AgCdVO4 (Pnma): theory against experiment

Volume. Measurements give 13.29 Å³/atom (diffraction). Calculations give 14.07 Å³/atom with PBE+U, 13.19 Å³/atom with r2SCAN+rVV10, 13.38 Å³/atom with r2SCAN meta-GGA, 13.96 Å³/atom with DFT (PBE) and 14.07 Å³/atom with SevenNet-0 (machine-learned potential).